Calculated properties

formula  symmetry  case  theory  result  observed
FePd₃  I4/mmm  -  r2SCAN  largest atomic moment 3.52 μB; magnetisation 0.85 T; size of the spin polarisation at Fermi level 33 %; lead of parallel spins over the best other order 124 meV per magnetic atom  FePd3 (Cu3Au type, Pm-3m): ordered moment = 2.73 μB (for Fe, 300 K, neutron diffraction and magnetization), saturation moment per atom = 1.09 μB (0 K, ordered state)
Ba₂LaAgTi₄O₁₂  I4/mmm  -  HSE06  theoretical band gap with spin-orbit coupling 3.14 eV; density 6.21 g/cm³; energy above competing phases 51 meV/atom  -
NaMo₃Tc₃Te₆Se₂  R3  -  r2SCAN+rVV10  theoretical band gap 0.81 eV  -
Na8Al4Ta3NbO20  P21/m  (012) surface  r2SCAN  surface energy 1.30 J/m²  -
Ba6CeO8  Fm-3m  (111) surface  r2SCAN  surface energy 0.70 J/m²  -
Zr₄BN  Imma  -  r2SCAN  net magnetic moment 0.00 μB per atom  -
ordered MgSe₀.₅S₀.₅  R3m  temperature: 300, grain: 20  Boltzmann equation in PET-MAD, on a structure that the potential relaxed and DFT didn't  mean lattice thermal conductivity at 300 K by the Boltzmann equation in a learned potential 20.85 W/(m K); lattice thermal conductivity in its best direction at 300 K by the Boltzmann equation in a learned potential 23.43 W/(m K); lattice thermal conductivity in its worst direction at 300 K by the Boltzmann equation in a learned potential 15.70 W/(m K); ratio of the best direction's lattice thermal conductivity to the worst's at 300 K by the Boltzmann equation in a learned potential 1.49; mean lattice thermal conductivity with one isotope of each element at 300 K by the Boltzmann equation in a learned potential 22.40 W/(m K); mean width of the phonons, as a share of their frequency, at 300 K by the Boltzmann equation in a learned potential 0.66 %  -
Ho₃O₃(AsO₄)  C2/m  -  r2SCAN  volume 13.9 Å³ per atom  -
LiIn₂Al₃S₈  Imm2  bands: hse06, direction: fastest, kelvin: 300, field: 100, length: 50  ensemble Monte Carlo (on r2SCAN's valleys corrected by HSE06)  electron mobility along the field by Monte Carlo 200 cm²/(V s)  -
fcc gallium  -  -  r2SCAN  volume 18.0 Å³ per atom  Ga (Cmcm): volume = 18.63 Å³/atom (220 K, diffraction)
BiPtO  P4/nmm  (101) surface  r2SCAN  surface energy 0.41 J/m²  -
ScIn₂S₄  Imma  spin-orbit: if heavy  isotropic Eliashberg theory in r2SCAN  superconducting temperature by isotropic Eliashberg theory 10.1 K  -
FeCoSi₂  P2₁/m  (101̄) surface  r2SCAN  work function 4.96 eV  -
ordered In₀.₅Al₀.₅N  Pna2₁  -  r2SCAN+rVV10  shear modulus 89 GPa; Young's modulus 228 GPa  -
Cs₂Ag₂Cu₂TaVTe₈  P2₁  -  r2SCAN  electronic permittivity by r2SCAN 7.17  -
tungsten(VI) oxide (WO₃)  I4₁md  -  r2SCAN+U  theoretical least direct gap 3.71 eV  WO3 (P21/c): smallest direct gap = 3.5 eV (direct optical gap, photoelectrochemical)
ThTi₃O₈  P2/c  -  HSE06  formation energy -3.38 eV per atom  -
PdTi₃O₇  P2₁/m  (001) surface  r2SCAN  surface energy 0.54 J/m²  -
Cu₂SiTe₃  Cc  -  HSE06  volume 26.3 Å³ per atom  -
Cs₂TiSnMo₂O₈(AsO₄)₂  P1̄  -  r2SCAN  formation energy -2.05 eV per atom  -
Sr₂Nd₄Y₂Bi₄O₆Te  I4/mmm  -  r2SCAN, from the optical spectrum  plasma energy of the free electrons 4.42 eV  -
Rh₇As₅Se₁₁  R3  temperature: 600, bands: hse06, carriers: electrons, doping: 19  r2SCAN's bands fitted to HSE06's (with spin-orbit coupling)  band gap of the bands used, in HSE06 with spin-orbit coupling 1.25 eV  -
KBiTe₂  R3̄m  -  HSE06  theoretical band gap 1.65 eV  -
Be5Te4S  I-4  -  r2SCAN+rVV10  theoretical least direct gap 2.76 eV  -
Re2IrGaGe4  P-4n2  -  HSE06  theoretical band gap 1.08 eV  -
copper(II) hexafluorotitanate (CuTiF₆)  P1̄  -  r2SCAN+U  density 3.70 g/cm³  -
Ga₂Si₃Se₂  P3̄m1  (0001) surface  r2SCAN+rVV10  surface energy 0.13 J/m²  -
Se₂S  P2₁/c  temperature: 900, bands: hse06, carriers: electrons, doping: 19  perturbation theory (r2SCAN)  electronic permittivity, as AMSET was given it 5.8  -
PbSn₇O₁₆  Cmmm  -  r2SCAN+rVV10  formation energy -1.83 eV per atom  -
Cu3AuO2  R-3m  -  r2SCAN+U  volume 14.1 Å³ per atom  -
LuNiC₂  Amm2  -  r2SCAN  shear modulus 109 GPa; Young's modulus 272 GPa  -
MgTi₄GeN₄  P6₃/mmc  -  r2SCAN  density 5.27 g/cm³; energy above competing phases 55 meV/atom; cohesive energy 5.90 eV/atom; states at Fermi level 0.33 per eV per atom  -